We ran DFT (PBE) on a neutral Nb-on-V antisite in NbVO5 (Cm) (28-atom cell, from the pure elements) (remark: doubtful: it includes the strain energy of another functional's geometry) and found that its defect formation energy is -1.02 eV.
We ran PBE+D3(BJ) on an isolated sheet of WMoS3Se (Cm, monoclinic) (1L) (remark: doubtful) and found that its electron affinity is 4.08 eV.
When Ta substituting for Ti in rutile TiO2 (P42/mnm) (under -1% of biaxial strain in the (001) plane, 25% Ta) is calculated with DFT (PBEsol) (remark: doubtful: the moment doesn't fit the electron count, so bands are partly filled on this k-mesh), the net spin moment of the cell is 0.887 μB and the largest spin moment on one atom is 0.222 μB.
We ran PET-OMat-S (machine-learned potential) on NaLiSi4N6 (Cm, monoclinic) and found that its bulk modulus is 167 GPa.
When a (110) film of BP (about 10 Å thick) is calculated with DFT (PBEsol), the ionization energy is 5.56 eV.
We ran DFT (PBEsol) on the (11-20) surface of ordered In0.25Al0.75N (P3m1, trigonal) (4.8 Å slab) and found that its ionization energy is 5.28 eV.
When ordered In0.25Ga0.75Sb (P-43m, cubic) is calculated with DFT (PBEsol), the energy of formation is -0.11 eV/atom.
When orthorhombic IrSi is calculated with DFT (PBE) (remark: doubtful: it includes the strain energy of another functional's geometry), the energy of formation is -0.65 eV/atom. Experimentally, IrSi (Pnma) has a formation enthalpy of -128 kJ/mol (298 K).
When the (11-20) surface of InGa2As2Sb (P3m1, trigonal) (4.3 Å slab) is calculated with r²SCAN+D3(BJ) (remark: doubtful: it includes the strain energy of another functional's geometry), the surface energy is 0.48 J/m2.
When the (010) surface of ordered W0.75Mo0.25 (Immm, orthorhombic) (6.7 Å slab) is calculated with DFT (r2SCAN) (remark: doubtful: it includes the strain energy of another functional's geometry), the surface energy is 3.49 J/m2.
When rock-salt NaCl (Fm-3m) is calculated with PET-OMat-S (machine-learned potential), the volume is 23.1 Å³/atom. In experiments on it, the volume is 22.42 Å³/atom (295 K, diffraction).
When the (001) surface of NaSbO2 (C2/c, monoclinic) (8.7 Å slab) is calculated with TPSS, the ionization energy is 4.58 eV.